GGA-PBE gives VWSi4 (P4/mmm) an E_form of -0.4 eV/atom.
WC predicts that bcc K ((110) biaxial strain, ε = -2.4%) has a D(E) averaged from about 0.2 eV below to about 0.2 eV above EF of 0.730 states/eV per atom, a ⟨vF⟩ of 8.325 10⁵ m/s, a ħω_p (directional average) of 4.264 eV and a (ρλ)_avg over directions of 21.44 10⁻¹⁶ Ω m². As measured, unstrained K (Im-3m) has a plasma energy of 3.94 eV (from optical plasma edge, core polarisation neglected).
r²SCAN gives SrMg3O4 (Pm-3m) a Voigt–Reuss–Hill shear modulus of 94.02 GPa, a Hill-averaged Young's modulus of 228.4 GPa, an isotropic Poisson ratio (VRH) of 0.214, a longitudinal wave velocity of the polycrystalline aggregate of 8.132 km s⁻¹, a polycrystalline transverse sound velocity of 4.903 km s⁻¹ and a ΘD (elastic) of 706.6 K.
PET-MAD-S 1.6 (machine-learned potential) predicts that BN (F-43m) (at 6 GPa) has an atomic volume of 6 Å3/atom. In the lab, BN (F-43m) at ambient pressure shows a volume of 5.91 Å³/atom (diffraction).
GGA-PBE gives HfScN2 (P4/mmm) (m/n superlattice, m = 1, n = 1) a D(E) averaged from about 0.4 eV below to about 0.4 eV above EF of 0.213 states/eV per atom.
GGA-PBE predicts that D019 MoRh3 (P63/mmc) has a D(E) averaged from about 0.2 eV below to about 0.2 eV above EF of 0.808 states/eV per atom.
GGA-PBEsol gives Mg3Sb2 (P-3m1) a lowest ω_opt(Γ) (< 0 if imaginary) of 74.65 cm^-1.
GGA-PBEsol predicts that TiCu (Pnma) has an E_form of 0.0 eV/atom. Experiment gives TiCu (P4/nmm) a formation enthalpy of -19.2 kJ/mol, or -0.0995 eV/atom (powder, high-temperature calorimetry).